According to DFT (r2SCAN), the silver gold cadmium oxide Ag3AuCd2O8 [P-1] (-2.4% isotropic strain within the (010) plane) has a unit-cell parameter a of 5.758 angstrom, a lattice parameter b of 5.975 angstrom, a c-axis lattice parameter of 6.354 angstrom, a calculated density of 8.473 g/cc, an average nearest-neighbor distance ⟨d_NN⟩ of 2.046 angstrom and a shortest bond length from Ag to its first coordination sphere of 1.991 angstrom.
According to DFT (PBEsol), the potassium sodium tantalum oxide KNaTa2O6 [Amm2] (+4.5% isotropic strain within the (001) plane) has a unit-cell parameter a of 8.294 angstrom, a lattice parameter b of 5.867 angstrom, a c-axis lattice parameter of 5.444 angstrom, a calculated density of 6.519 g/cc, an average nearest-neighbor distance ⟨d_NN⟩ of 2.152 angstrom and a shortest bond length from K to its first coordination sphere of 2.718 angstrom.
At the DFT (r2SCAN) level, the strontium calcium zirconium oxide SrCaZr2O6 [Pmn21] shows a unit-cell parameter a of 8.113 angstrom, a lattice parameter b of 5.821 angstrom, a c-axis lattice parameter of 5.698 angstrom, a calculated density of 5.013 g/cc and an average nearest-neighbor distance ⟨d_NN⟩ of 2.164 angstrom.
According to DFT (PBEsol), the Zr-Pt-Co compound ZrPt5Co2 [I4/mmm] (AFM, alternating (001) planes) has a unit-cell parameter a of 3.912 angstrom, a c-axis lattice parameter of 15.16 angstrom, a calculated density of 16.95 g/cc and an average nearest-neighbor distance ⟨d_NN⟩ of 2.636 angstrom.
At the hybrid DFT (HSE06) level, stannite ZnCu2SiTe4 [I-42m] (+1.6% isotropic strain within the (001) plane) shows a unit-cell parameter a of 6.089 angstrom, a c-axis lattice parameter of 11.76 angstrom, a calculated density of 5.566 g/cc, an average nearest-neighbor distance ⟨d_NN⟩ of 2.579 angstrom, a shortest bond length from Zn to its first coordination sphere of 2.711 angstrom and a longest Zn–neighbour distance in the first coordination sphere of 2.711 angstrom. Measurements on unstrained ZnCu2SiTe4 (stannite, I-42m) find a density of 5.77 g/cm³ (300 K, X-ray). Measurements on unstrained ZnCu2SiTe4 (tetragonal, I-42m) find a = 5.961, c = 11.789 Å.
According to DFT (r2SCAN), the titanium zirconium nitride TiZrN2 [C2/m] (ε_[010] = +0.8%, uniaxial) has a unit-cell parameter a of 13.68 angstrom, a lattice parameter b of 3.150 angstrom, a c-axis lattice parameter of 6.234 angstrom, a calculated density of 6.368 g/cc, an average nearest-neighbor distance ⟨d_NN⟩ of 2.174 angstrom and a shortest bond length from Zr to its first coordination sphere of 2.218 angstrom.
At the DFT (r2SCAN) level, the barium aluminum hafnium oxide BaAl2HfO6 [P21/c] (P = 2.5 GPa) shows a unit-cell parameter a of 5.437 angstrom, a lattice parameter b of 5.173 angstrom, a c-axis lattice parameter of 10.44 angstrom, a calculated density of 5.865 g/cc, an average nearest-neighbor distance ⟨d_NN⟩ of 1.858 angstrom and a mean Hf-site bond distance (CN = 6) of 2.088 angstrom.
At the DFT (r2SCAN) level, the Ru-Cu-Al compound RuCu3Al3 [R3m] shows a unit-cell parameter a of 2.761 angstrom, a c-axis lattice parameter of 42.51 angstrom, a calculated density of 6.613 g/cc and an average nearest-neighbor distance ⟨d_NN⟩ of 2.562 angstrom.
At the DFT (r2SCAN) level, PbSr2B3P3O15 [C2] (ε_[100] = +3%, uniaxial) shows a unit-cell parameter a of 12.27 angstrom, a lattice parameter b of 6.814 angstrom, a c-axis lattice parameter of 6.825 angstrom, a calculated density of 4.351 g/cc, an average nearest-neighbor distance ⟨d_NN⟩ of 1.619 angstrom and a shortest bond length from B to its first coordination sphere of 1.431 angstrom.
According to DFT (PBEsol), dicobalt germanide [Pnma] has a unit-cell parameter a of 4.952 angstrom, a lattice parameter b of 3.770 angstrom, a c-axis lattice parameter of 7.129 angstrom, a calculated density of 9.506 g/cc, an average nearest-neighbor distance ⟨d_NN⟩ of 2.341 angstrom and a shortest bond length from Ge to its first coordination sphere of 2.323 angstrom. When it is measured, a = 5.02, b = 3.82, c = 7.26 Å (orthorhombic Co2Si-type, XRD, on the paper's own axes). When Co2Ge (hexagonal, P63/mmc) is measured, the density is 8.91 g/cm³ (theoretical).
At the DFT (r2SCAN) level, pyrite-type platinum dioxide shows a unit-cell parameter a of 4.933 angstrom, a calculated density of 12.57 g/cc and an average nearest-neighbor distance ⟨d_NN⟩ of 2.016 angstrom. In the lab, PtO2 (P-3m1) shows a density of 10.2 g/cm³.
At the DFT (r2SCAN) level, double perovskite NbLaCa2O6 shows a unit-cell parameter a of 5.653 angstrom, a lattice parameter b of 5.999 angstrom, a c-axis lattice parameter of 9.957 angstrom, a calculated density of 4.847 g/cc, an average nearest-neighbor distance ⟨d_NN⟩ of 2.099 angstrom and a conventional-cell β of 124.1 degrees.
According to hybrid DFT (HSE06), Mg2RuH6 [Fm-3m] has a unit-cell parameter a of 6.577 angstrom, a calculated density of 3.636 g/cc, an average nearest-neighbor distance ⟨d_NN⟩ of 1.814 angstrom, a shortest bond length from Mg to its first coordination sphere of 2.325 angstrom and a longest Mg–neighbour distance in the first coordination sphere of 2.325 angstrom.
According to hybrid DFT (HSE06), Ag2MgSiTe4 [I-42m] (ε_[110] = -0.5%, uniaxial) has a unit-cell parameter a of 6.269 angstrom, a c-axis lattice parameter of 12.74 angstrom, a calculated density of 5.165 g/cc, an average nearest-neighbor distance ⟨d_NN⟩ of 2.630 angstrom, a shortest bond length from Ag to its first coordination sphere of 2.784 angstrom and a longest Ag–neighbour distance in the first coordination sphere of 2.786 angstrom.
At the DFT (r2SCAN) level, Mg4RhNi2Ag [R-3m] shows a unit-cell parameter a of 4.386 angstrom, a c-axis lattice parameter of 21.54 angstrom, a calculated density of 5.907 g/cc and an average nearest-neighbor distance ⟨d_NN⟩ of 2.630 angstrom.
According to DFT (r2SCAN), SrNbNO2 [Ima2] has a unit-cell parameter a of 8.001 angstrom, a lattice parameter b of 5.770 angstrom, a c-axis lattice parameter of 5.829 angstrom, a calculated density of 5.591 g/cc, an average nearest-neighbor distance ⟨d_NN⟩ of 2.049 angstrom and a shortest interatomic distance involving Nb of 1.845 angstrom.